First-principles data

1. rhombohedral Ge₂Pb₃Se₅ in #166, at a pressure of 0.5 GPa: GGA-PBE theoretical smallest valence-to-conduction band gap at the same k-point 0.218 eV [experiment: Pb0.6Ge0.4Se (alloy, Fm-3m) at ambient pressure: band gap 0.4 eV (295 K, optical absorption edge)]
2. La2TiGaO6 in P4/mmm: GGA-PBEsol (remark: doubtful) spin polarization near the Fermi level 56.39 %